Simulation summary

Measurements on unstrained W0.5Mo0.5S2 (alloy, P63/mmc) find a band gap of 1.4 eV (photoluminescence at ambient conditions). Within GW (G0W0 from PBE), ordered W0.5Mo0.5S2 (space group P-6m2, No. 187) (ε_biax = -1% in the (0001) plane) is found to have a calculated band gap of 1.31 eV.